Computed values

When the (100) surface of CaGa₂Al₂ (P4/nmm, #129) (film 6.4 angstroms in thickness) is calculated with r2SCAN+rVV10, the calculated band gap is 0.00 eV.

We ran HSE06 on the (110) surface of CdSiP₂ chalcopyrite (film 14.0 angstroms in thickness) and found that its calculated band gap is 1.82 eV. Experimentally, bulk CdSiP2 (I-42d) has a band gap of 2.2 eV.

When the (10-11) surface of Pd2Te3 (R-3c) (8.6 Å film) is calculated with HISS, the calculated band gap is 0.00 eV.

We ran HSE06 on the (010) surface of Sr₅AgO₆ (C2/m, #12) (film 15.8 angstroms in thickness) and found that its calculated band gap is 0.00 eV.

When the (10-10) surface of ScPd₄Ga₂Al (R-3m, #166) (film 3.8 angstroms in thickness) is calculated with HSE06, the calculated band gap is 0.00 eV.

We ran SCAN on the (100) surface of Ca₂PdH₄ (I4/mmm, #139) (film 8.8 angstroms in thickness) and found that its calculated band gap is 0.00 eV.

When the (11-20) surface of RbSnInCl₆ (P312, #149) (film 14.1 angstroms in thickness) is calculated with MS1, the calculated band gap is 3.54 eV.

When an isolated sheet of Pd₂Se₃ (Cmcm, #63) (3 ML) is calculated with HSE06+D3, the calculated band gap is 1.16 eV.

When the (101) surface of TiNiCu2 (P4/nmm) (8.8 Å film) is calculated with HSE06, the calculated band gap is 0.00 eV.

When the (10-10) surface of Ti2CoGa3 (P63/mmc) (4.3 Å film) is calculated with PBEsol, the calculated band gap is 0.00 eV.

When the (11-20) surface of Pb₄GeTe₅ (R-3m, #166) (film 8.9 angstroms in thickness) is calculated with PBEsol, the calculated band gap is 0.70 eV.

When In₂SnGeO₇ (Cm, #8) is calculated with r2SCAN, the calculated band gap is 2.30 eV.

We ran HSE06 on the (100) surface of SrRuP (P4/nmm, #129) (film 8.0 angstroms in thickness) and found that its calculated band gap is 0.00 eV.

When the (001) surface of Ca₂CdO₃ (Immm, #71) (film 5.0 angstroms in thickness) is calculated with r2SCAN+D3(BJ), the calculated band gap is 1.15 eV.

We ran sX-LDA on a (10-11)-oriented slab of AlB₂ (slab thickness of about 10 Å) and found that its calculated band gap is 0.00 eV.

When PdTl₂Br₅Cl (I4mm, #107) is calculated with HSE12, the calculated band gap is 1.80 eV.

When the (101) surface of Rb₂TeBr₆ (I4/m, #87) (film 18.6 angstroms in thickness) is calculated with HSEsol, the calculated band gap is 2.85 eV. In experiments on bulk Rb2TeBr6 (Fm-3m), the optical gap is 2.07 eV (powder, UV-visible absorption edge).

When Pt₃ZnPb₂ (Cmcm, #63) is calculated with HSE12+SOC, the calculated band gap is 0.00 eV.

When the (11-20) surface of Nb₂CSb (R-3m, #166) (film 8.2 angstroms in thickness) is calculated with HSE06, the calculated band gap is 0.00 eV.

We ran HSE12s on an isolated sheet of NiTa₂S₆ (C2/m, #12) (thickness 1 layer) (remark: doubtful) and found that its calculated band gap is 0.39 eV.

When Ga2Al2NP3 (P3m1) is calculated with PBEsol+D3 (remark: doubtful: the gap is so narrow that the bands may be crossed or inverted), the calculated band gap is 0.12 eV.

When NaLiInGaS₄ (C2, #5) is calculated with HSE06, the calculated band gap is 3.65 eV.

We ran HSE12s on Lu2C3N6 (R32) and found that its calculated band gap is 5.09 eV.

We ran HSE06 on RhAl₆Ge₂ (P-62m, #189) and found that its calculated band gap is 0.00 eV.

We ran HSEsol on hematite (Fe₂O₃) and found that its calculated band gap is 2.22 eV. Experiment gives Fe2O3 (R-3c) a band gap of 2.2 eV (hematite).

We ran HSE06 on the (010) surface of CrGa₂Sb₂ (Ibam, #72) (film 5.8 angstroms in thickness) and found that its calculated band gap is 0.00 eV.

When Nb₄Co₂Ag (Cmmm, #65) is calculated with HSE06, the calculated band gap is 0.00 eV.

We ran LDA on LiBa₂CuP₂ (P-6m2, #187) and found that its calculated band gap is 0.29 eV.

We ran PBEsol on dolerophanite (Cu₂SO₅) and found that its calculated band gap is 0.00 eV.

When HfTaSeTe₃ (Pm, #6) is calculated with rVV10, the calculated band gap is 0.00 eV.

When Y₃Sc₂SiTe₅ (C2/m, #12) is calculated with HISS, the calculated band gap is 0.00 eV.

We ran r2SCAN on the (10-10) surface of Ir₂B₃ (P6₃/mmc, #194) (film 10.7 angstroms in thickness) and found that its calculated band gap is 0.00 eV.